Calculated properties

orthorhombic ZrTiO4(100) surface (space group Pmma) (film 3.9 angstroms in thickness) was studied in r2SCAN+D3(BJ), where its E_vac − E_VBM equals 7.4 eV.

Within PBE, orthorhombic AgCuAl2(100) surface (space group Imm2) (film 7.3 angstroms in thickness) (remark: doubtful) is found to have a density of states within about 0.2 eV of the Fermi energy of 0.236 states/eV per atom.

A gallium dopant on a tin site (Ga_Sn) in rhombohedral CdSnF6 (space group R-3) (doped at 1 in 4, biaxially strained by +3% in the (0001) plane) was studied in PBE, where its cell parameter a equals 5.812 Å, its lattice constant c equals 14.30 Å, its mean dopant-site bond length (CN = 6) equals 1.921 Å and its relative change in volume per atom equals -1.229 %.

TiTaNbC3 (space group Imm2) was studied in PBEsol, where its formation enthalpy equals -0.8 eV per atom.

tetragonal HfGe2TiO8 (space group I-4) was studied in MACE-MPA-0+D3(BJ) (machine-learned potential), where its average volume per atom equals 10 Å³ per atom.

triclinic Hf2TiGeO8 (space group P1) was studied in PBE, where its ΔE_mix vs. Pc HfTiO4 and Pc HfGeO4 equals -0.020 meV per atom.

Within HSE06@PBE, the (010) surface of In4P3As (space group Cm) (4.2 Å film) is found to have a calculated energy band gap of 2.6 eV.

Within rev-vdW-DF2, WC-type NbN(11-20) surface (film 7.3 angstroms in thickness) is found to have a work function Φ of 4.3 eV. As measured, NbN (phase not stated) has a work function of 3.92 eV.

trigonal Te (space group P3121) was studied in PBEsol (remark: doubtful), where its mean distance to the closest neighbouring atom equals 2.903 Å and its shortest interatomic distance equals 2.903 Å.

Within WC, Ni3Sn-type LaAl3 (space group P63/mmc) (remark: doubtful: it includes the strain energy of another functional's geometry) is found to have a formation enthalpy of -0.5 eV per atom. In the lab, it shows a formation enthalpy of -176 kJ/mol (powder, direct calorimetry).

monoclinic TaSbO5 (space group Pm) was studied in LDA, where its cell parameter a equals 3.837 Å, its lattice parameter b equals 3.813 Å and its lattice constant c equals 6.692 Å.

Within PBE, cubic Li2CdCl4 (space group Fd-3m) is found to have a maximum zone-centre vibrational frequency of the computational cell of 322.5 1/cm, a Poisson's ratio (Hill) of 0.346, a polycrystalline P-wave velocity of 3.901 km/s, a transverse acoustic velocity vT in polycrystalline form of 1.893 km/s and a Debye temperature from elastic constants of 225.1 K.

Ca2GaSb (space group Amm2) was studied in PBE+D4 (remark: doubtful: it includes the strain energy of another functional's geometry), where its formation enthalpy equals -0.6 eV per atom.

Within rSCAN, a neutral silicon-on-tin antisite defect (Si_Sn) (site 2 of 4) in trigonal SnSi2 (space group P3m1) (36-atom cell, Sn-rich growth conditions) (remark: doubtful: it includes the strain energy of another functional's geometry) is found to have a formation energy E_f of -0.5 eV.

trigonal K2Ge2CS(11-20) surface (space group P3m1) (film 3.5 angstroms in thickness) was studied in PBE+D3(BJ) (remark: doubtful: it includes the strain energy of another functional's geometry), where its surface energy equals 0.2 J/m2.

zinc blende AlAs (space group F-43m) was studied in rev-vdW-DF2, where its average volume per atom equals 23 Å³ per atom. When it is measured, the volume is 22.67 Å³/atom (diffraction).

Within PBEsol, the (11-20) surface of CoRhAl (space group P3m1) (5.4 Å film) is found to have a mean distance to the closest neighbouring atom of 2.422 Å, a film thickness (nucleus to nucleus) of 4.290 Å and a shortest interatomic distance of 2.369 Å.

Within optB88-vdW, Hg substituting for In (site 3 of 3) in In3AlO6 (space group R3) (1 in 12) (remark: doubtful: it includes the strain energy of another functional's geometry) is found to have an energy of substitution of 3.9 eV.

Within RPBE, orthorhombic V2RuCoSi2(100) surface (space group Pmn21) (film 7.4 angstroms in thickness) is found to have a density of states within about 0.2 eV of the Fermi energy of 0.816 states/eV per atom.

B2 ScAg(110) surface (film 14.4 angstroms in thickness) was studied in r2SCAN+rVV10, where its calculated energy band gap equals 0.0 eV.

Within PBE, Lu2AlGaO6 (space group R3) is found to have a crystal density of 8.129 g/cm³, a mean distance to the closest neighbouring atom of 1.986 Å, a cell parameter a of 5.338 Å, a lattice constant c of 13.48 Å, an average bond length from Al to its 6 closest atoms of 1.943 Å and an average bond length from Ga to its 6 closest atoms of 2.028 Å.

CuPt-ordered Ga2PAs was studied in PET-MAD-S 1.6 (machine-learned potential), where its formation enthalpy equals -0.5 eV per atom.

zircon-type YAsO4 (space group I41/amd) was studied in PBEsol, where its average volume per atom equals 13 Å³ per atom. As measured, it has a volume of 12.40 Å³/atom (diffraction).

A sheet of hexagonal GaS (4L) was studied in PBEsol+D3, where its electron affinity equals 4.1 eV.